{"formula": "ZrIrSi2", "sg": "Pmn21", "xc": "PBE", "density of states within about 0.2 eV of the Fermi level [states/eV per atom]": 0.419}
{"formula": "Cd1 Hg1 S1 Te1", "sg": "P4/mmm", "case": "P = 1.5 GPa", "xc": "PBEsol", "volume [Å³ per atom]": 23.4}
{"formula": "fcc aluminum", "xc": "r²SCAN+rVV10", "volume [Å³ per atom]": 15.8, "experimental value": "volume = 16.41 Å³/atom (diffraction)"}
{"formula": "CoAgGa", "sg": "P3m1", "case": "no spin", "xc": "PBE", "lattice constant a [Å]": 2.828, "lattice constant c [Å]": 6.354, "density [g/cm³]": 8.926, "mean distance to the nearest neighbour [Å]": 2.536}